HBr phase III: theory against experiment

### Debye temperature
| source | value | notes |
|---|---|---|
| r²SCAN+rVV10 | 157 K | calculated |
| experiment | 92 K | solid, calorimetric, from low-temperature heat capacity |

### Volume
| source | value | notes |
|---|---|---|
| r²SCAN | 23.8 Å³/atom | calculated |
| DFT-LDA | 17.93 Å³/atom | calculated |
| PET-MAD-S 1.6+D3(BJ) (machine-learned potential) | 22.44 Å³/atom | calculated |
| HSE06+D3 | 25.04 Å³/atom | calculated |
| vdW-DF-cx | 21.61 Å³/atom | calculated |
| rVV10 | 21.42 Å³/atom | calculated |
| rev-vdW-DF2 | 21.91 Å³/atom | calculated |
| optB86b-vdW | 21.79 Å³/atom | calculated |
| r²SCAN+D3(BJ) | 22.18 Å³/atom | calculated |
| r²SCAN+rVV10 | 21.49 Å³/atom | calculated |
| PET-OMAD-S+D3(BJ) (machine-learned potential) | 19.53 Å³/atom | calculated |
| experiment | 23.36 Å³/atom | diffraction |